DFT results

When Si (space group Ia-3, #206) is calculated with DFT-LDA, the volume is 18 Å³ per atom. In experiments on Si (Ia-3), the volume is 18.26 Å³/atom (diffraction). When Mg<sub>2</sub>Pb<sub>2</sub>SnS<sub>5</sub> (space group R3m, #160) is calculated with r2SCAN+rVV10+SOC, the volume is 22 Å³ per atom. When NaZn<sub>2</sub>AlTe<sub>4</sub> (space group I-42m, #121) is calculated with HSE06 hybrid DFT, the volume is 32 Å³ per atom. We ran rigid-ion Morse (force field) on Mg2TiO4 (space group P-3m1) and found that its volume is 12 Å³ per atom. When In<sub>3</sub>AlPAs<sub>3</sub> (space group R3m, #160) (under uniaxial strain of -3% in the [1-100] direction) is calculated with MACE-MPA-0 (machine-learned potential), the volume is 27 Å³ per atom. We ran DFT (PBEsol) on GaS (space group Pnnm, #58) (under uniaxial strain of +2% in the [100] direction) and found that its volume is 22 Å³ per atom. When unstrained GaS (P63/mmc) is measured, the volume is 21.57 Å³/atom (diffraction). We ran MS-PBEl on NbRuIr (space group P6<sub>3</sub>/mmc, #194) and found that its volume is 15 Å³ per atom. When CuAlSnS<sub>4</sub> (space group I-4, #82) is calculated with DFT (PBEsol), the volume is 21 Å³ per atom. When Al<sub>4</sub>GeSnO<sub>10</sub> (space group Amm2, #38) is calculated with SevenNet-0+D3(BJ) (machine-learned potential), the volume is 11 Å³ per atom. When ZrMo<sub>2</sub>N (space group P4/nmm, #129) is calculated with PET-OMAD-S (machine-learned potential), the volume is 14 Å³ per atom. We ran r2SCAN meta-GGA on Gd<sub>3</sub>CoSn (space group Pm-3m, #221) and found that its volume is 27 Å³ per atom. We ran r2SCAN meta-GGA on MgCdHgZnS<sub>4</sub> (space group Pm, #6) and found that its volume is 23 Å³ per atom.